Calculations on Cs3 F6 Fe1 (No. 225) with r2SCAN+U yield a heat of formation of -2.9 eV atom⁻¹. With r2SCAN+U+rVV10, we obtain for Cl6 Cs2 Mn1 Ni1 (No. 123) a density of 3.94 g/cm3 and an energy above the lowest-energy combination of other phases of 39 meV atom⁻¹. Calculations on Ca2MoO4 (C2/m) with r2SCAN+U yield a cell volume per atom of 15 Å³/atom. With r2SCAN+rVV10, we obtain for Cs2S2O3·H2O (No. 12) a density of 3.72 g/cm3, an energy above the lowest-energy combination of other phases of 25 meV atom⁻¹ and a cohesion energy of 3.92 eV atom⁻¹. Calculations on LaMnAl (Imma) with r2SCAN meta-GGA yield a largest atomic magnetic moment of 4.06 Bohr magnetons, a magnetisation μ0M of 0.00 T, an abs(P(EF)) of 0.0 % and a magnetic energy difference ΔE = E_other − EFM (lowest-energy other order) of -68 meV per magnetic atom. With DFT (PBE), we obtain for C5 Ca4 Ni3 (No. 12) a magnetic moment of 0.0 μB/atom. With DFT (PBE), we obtain for S1 V1 (No. 62) a density of 5.08 g/cm3, an energy above the lowest-energy combination of other phases of 64 meV atom⁻¹, a cohesion energy of 5.13 eV atom⁻¹ and a density of states at the Fermi level of 0.97 per eV per atom. In the lab, S1 V1 (hexagonal, P63/mmc) shows a density of 4.89 g/cm³ (theoretical density). With r2SCAN+U, we obtain for Al2 O4 V1 (No. 65) a magnetic moment of 0.0 μB/atom. With r2SCAN meta-GGA, we obtain for Na1 O8 P2 Ru1 (No. 148) a heat of formation of -1.9 eV atom⁻¹. With DFT (PBE), we obtain for Cu1 H4 O6 Te1 (No. 5) a largest atomic magnetic moment of 0.58 Bohr magnetons, a magnetisation μ0M of 0.00 T and a magnetic energy difference ΔE = E_other − EFM (lowest-energy other order) of -32 meV per magnetic atom. Calculations on Al1 Cu1 Te4 Zn2 (No. 31) with HSE06 hybrid DFT yield a calculated smallest direct band-gap energy Eg,dir of 2.24 eV. Calculations on La(CN2)I (P21/m) with r2SCAN+rVV10 yield a cell volume per atom of 20 Å³/atom. With HSE06 hybrid DFT, we obtain for Hf1 N1 O3 Ta1 (No. 4) a calculated smallest direct band-gap energy Eg,dir of 4.51 eV. In the lab, Ta0.5Hf0.5N0.5O1.5 (alloy, P21/c) shows a smallest direct gap of 2.66 eV (diffuse reflectance). Calculations on Ni4 O9 Rb5 (No. 44) with r2SCAN meta-GGA (remark: the magnetic order is undecided) yield a magnetic moment of 0.3 μB/atom. Calculations on Co1 H4 Lu1 (No. 63) with r2SCAN meta-GGA yield a shear modulus μ of 50 GPa and an elastic modulus of 126 GPa. Calculations on Au2 Ca1 Gd1 Ge2 (No. 156) with r2SCAN meta-GGA yield a magnetic moment of 0.0 μB/atom.